First-principles data

triclinic Sc2Si4O11 (P-1), ε = +1.6% along [100], all other strain components zero by LDA -> computed bandgap 4.01 eV
tetragonal La4Ag3Au (P4/mmm), at 4 GPa by BEEF-vdW -> computed bandgap 0.00 eV
orthorhombic iron disilicide, (010)-plane biaxial strain: -1% by HSE06 -> computed bandgap 1.69 eV; vs experiment: unstrained FeSi2 (orthorhombic β, Cmce): band gap 0.85 eV (298 K, direct)
orthorhombic VWO4 (Pmn21) by HSE06 -> computed bandgap 0.00 eV
rhombohedral Zn2SbTi3O8 (R-3m), (10-10)-plane biaxial strain: +1% by LDA -> computed bandgap 0.00 eV
rhombohedral GaAl3BP5 (R3m), (10-10)-plane biaxial strain: -0.5% by GW (G0W0 from PBEsol) -> computed bandgap 1.76 eV
monoclinic nickel monosilicide (C2/c) by r2SCAN -> computed bandgap 0.00 eV; vs experiment: NiSi (Pnma): band gap 0 eV (a metal, no gap)
cubic Pt7Pd (Fm-3m), at 12 GPa by HSE06 -> computed bandgap 0.00 eV
tetragonal Be4MgTe5 (I-4m2) by HSE06 -> computed bandgap 2.72 eV
tetragonal Cs2MgZnP2 (P-4m2) by N12-SX -> computed bandgap 1.52 eV
tetragonal Ba2CoOsO6 (I4/mmm), keeping the Sr2CoOsO6 lattice by r2SCAN -> computed bandgap 0.00 eV
magnesite (magnesium carbonate) (R-3c) by PBE0@PBE -> computed bandgap 7.97 eV
tetragonal RaCrS2 (P4/nmm), spin-polarized, FM by HSE03 (remark: doubtful) -> computed bandgap 0.81 eV
monoclinic Cs2CdPH (P21/m) by HSE12s -> computed bandgap 2.18 eV
orthorhombic Y3TaO7 (Cmcm), sheared by +6.75% between the [001] and [100] axes by evGW0@r²SCAN -> computed bandgap 5.59 eV
rhombohedral Ag7Zr6F31 (R-3), uniaxial strain ∥ [11-20]: -0.5% by evGW0@r²SCAN -> computed bandgap 6.27 eV